crystal; space group; system; theory; remark; result; lab value
Sc2InN3; P4/mmm; uniaxial strain ε = +1.5% along [001]; GGA-PBEsol; -; lowest zone-centre optic mode frequency (negative when imaginary) 90.23 cm⁻¹; -
AlC; P63/mmc; -; rev-vdW-DF2; -; "density of electronic states g(E) within roughly 0.2 eV on either side of the Fermi level 0.549 states/eV per atom; ⟨v_F⟩ 5.079 10⁵ m/s"; -
Cs2InBiBrCl5; I4mm; uniaxial strain ε = -0.75% along [001]; PBE0@PBE; -; calculated direct band gap 2.504 eV; -
rutile HfO2; -; -; GGA-PBE; without LO-TO splitting; top zone-centre optical mode 778 cm⁻¹; HfO2 (P21/c): highest zone-centre phonon 773 cm⁻¹ (Raman scattering)
ordered In0.25Ga0.75Se0.25S0.75; P3m1; uniaxial strain ε = -1% along [0001]; optB88-vdW; -; "strain energy 0.295 meV atom⁻¹; axial stress under uniaxial loading (tensile positive) -0.395 GPa"; -
AuCuSn2; P3m1; biaxial ε_∥ = -1.2%, (0001) plane; GGA-PBE; -; V/N 21 Å³ per atom; -
InGaY2N4; P-42m; -; GGA-PBEsol; -; m_h* (harmonic average over directions) 1.678 m0; -
cubic AlP; -; biaxial ε_∥ = -3%, (110) plane; PET-OMat-S (machine-learned potential); -; lowest zone-centre optic mode frequency (negative when imaginary) 441.7 cm⁻¹; -
Hf3S5Se; -; freestanding sheet; optB86b-vdW; -; IP 6.3 eV; -
Ag3Sn; Pm-3m; -; GGA-PBEsol; -; "density of electronic states g(E) within roughly 0.2 eV on either side of the Fermi level 0.296 states/eV per atom; ⟨v_F⟩ 11.75 10⁵ m/s"; -
GaAlP2; Pmn21; -; GGA-PBE; -; "shear modulus (VRH average) 48.95 GPa; Young's modulus (Voigt–Reuss–Hill average) 121.9 GPa; Poisson's ratio (Voigt–Reuss–Hill average) 0.245; empirically estimated Vickers hardness 7.391 GPa; longitudinal sound velocity v_l (polycrystalline) 6.782 km s⁻¹"; -
Fe2Pb3O8; C2; -; r²SCAN; -; magnetic moment per atom 0.6 μB per atom; -
RuNiAl2; P4/mmm; biaxial ε_∥ = -3%, (001) plane; GGA-PBE; -; out-of-plane strain ε_⊥ for the (001) orientation 2.557 %; -
ordered Ga0.25Al0.75N; P3m1; -; GGA-PBE; -; V/N 11 Å³ per atom; -
WTeO6; Pmma; -; GGA-PBEsol; -; E_form -1.5 eV atom⁻¹; -
ordered In0.5Ga0.5Se0.5Te0.5; Cm; -; PET-OMAD-S+D3(BJ) (machine-learned potential); -; bulk modulus B 33 GPa; -